At the SevenNet-0 (machine-learned potential) level, a sheet of HfSnS<sub>2</sub>Se<sub>2</sub> shows a ΔE<sub>f</sub> of -0.9 eV/atom.

According to RPBE, K2NiF4-type SnBa<sub>2</sub>O<sub>4</sub> has a calculated direct band gap of 2.342 eV.

According to DFT (PBE), AuInSi (space group I4mm) has an electronic DOS in a window of about ±0.2 eV centered on the Fermi energy of 0.449 states/eV per atom and a mean Fermi velocity ⟨v<sub>F</sub>⟩ of 9.604 10⁵ m/s.

At the DFT-LDA level, K<sub>2</sub>SiF<sub>6</sub> (space group Fm-3m) ((111) biaxial strain, ε = +1%) shows a static dielectric constant ε<sub>0</sub> of 5.

According to DFT (r2SCAN), In<sub>5</sub>N<sub>2</sub>As<sub>3</sub> (space group R3m) (+1.6% [0001] uniaxial strain) has a lattice parameter a of 3.968 angstrom, a unit-cell edge length c of 50.75 angstrom, a density ρ of 5.951 g cm⁻³, a ⟨d<sub>NN</sub>⟩ of 2.368 angstrom, a smallest first-neighbour distance of indium of 2.170 angstrom and a maximum first-shell bond length around indium of 2.679 angstrom.

According to DFT (PBE), argutite (GeO<sub>2</sub>) (at 16 GPa) has a mean atomic volume of 9 Å^3/atom. Experimentally, GeO2 (P42/mnm) at ambient pressure has a volume of 9.22 Å³/atom (diffraction).

At the DFT (PBEsol) level, ordered BaZr<sub>0.5</sub>Ti<sub>0.5</sub>O<sub>3</sub> (space group P4/mmm) ((001) biaxial strain, ε = -1.5%) shows a lattice parameter a of 4.044 angstrom, a unit-cell edge length c of 8.216 angstrom, a density ρ of 6.300 g cm⁻³, a ⟨d<sub>NN</sub>⟩ of 2.163 angstrom, a smallest first-neighbour distance of titanium of 1.958 angstrom and a maximum first-shell bond length around titanium of 2.022 angstrom.

At the DFT-LDA level, Li4PbSe2I2 (space group P4/mmm) (+3.6% uniaxial strain along [100], other dimensions held) shows a calculated bandgap of 0.6 eV.

According to DFT (PBEsol), a sheet of As<sub>2</sub>Se<sub>3</sub> (uniaxial Δa/a<sub>0</sub> = +0.8%, with a the shortest lattice vector) (remark: without LO-TO splitting) has a highest optical phonon frequency at Γ of 289 1/cm.

According to PBE+D3(BJ), Li<sub>2</sub>P<sub>3</sub> (space group C2/m) (at 6 GPa) has a mean atomic volume of 16 Å^3/atom.

According to PBE+D3(BJ), ordered GaSe<sub>0.75</sub>S<sub>0.25</sub> (space group P3m1) has a mean atomic volume of 24 Å^3/atom.

At the DFT (PBE) level, Cd3Sc2O6 (space group R3m) shows an effective mass of electrons of 0.28 m_0.

At the rev-vdW-DF2 level, B<sub>6</sub>N<sub>5</sub>As (space group R32) (at 4.5 GPa) shows a lattice parameter a of 4.604 angstrom, a unit-cell edge length c of 18.16 angstrom, a density ρ of 3.134 g cm⁻³ and a ⟨d<sub>NN</sub>⟩ of 1.507 angstrom.

At the MACE-MPA-0+D3(BJ) (machine-learned potential) level, InAl2As3 (space group C222) (+1.6% uniaxial strain along [010], other dimensions held) shows a strain energy per atom of 1.847 meV per atom and a uniaxial tensile stress (negative in compression) of 1.492 GPa.

At the DFT (r2SCAN) level, NiAs-type MoN (space group P63/mmc) shows an electronic DOS in a window of about ±0.2 eV centered on the Fermi energy of 0.459 states/eV per atom and a mean Fermi velocity ⟨v<sub>F</sub>⟩ of 7.217 10⁵ m/s.

At the DFT (PBE) level, InGaPAs (space group Pmm2) (+1.5% biaxial strain in the (001) plane, other dimensions held) shows a ⟨d<sub>NN</sub>⟩ of 2.512 angstrom, a smallest first-neighbour distance of indium of 2.595 angstrom and a maximum first-shell bond length around indium of 2.657 angstrom.

At the DFT-LDA level, AlPbS<sub>2</sub>F (space group P4/mmm) (remark: doubtful: the gap is so narrow that the bands may be crossed or inverted) shows a calculated bandgap of 0.1 eV.

At the DFT (r2SCAN) level, WS<sub>3</sub> (space group Pm-3m) ((111) biaxial strain, ε = -1.2%) (remark: without LO-TO splitting) shows a highest optical phonon frequency at Γ of 379 1/cm.

At the PBE0 level, ordered AlP<sub>0.25</sub>As<sub>0.75</sub> (space group Pc) shows a calculated bandgap of 2.8 eV.

At the rSCAN level, a sheet of PtSnS<sub>4</sub> shows a valence band maximum below the vacuum level of 6.5 eV.

According to DFT (PBE), LaScGe (space group I4/mmm) has a mean atomic volume of 26 Å^3/atom.

At the SevenNet-0 (machine-learned potential) level, ordered PtSb<sub>0.5</sub>As<sub>0.5</sub> (space group P-6m2) (remark: without LO-TO splitting) shows a highest optical phonon frequency at Γ of 141 1/cm.

According to DFT (PBE), Ge<sub>3</sub>SSe<sub>5</sub> (space group P3m1) (remark: doubtful: it includes the strain energy of another functional's geometry) has a ΔE<sub>f</sub> of -0.1 eV/atom.

At the DFT (r2SCAN) level, NaCrO2 (space group C2/m) (+3% uniaxial strain along [001]) shows an effective mass of electrons of 1.15 m_0.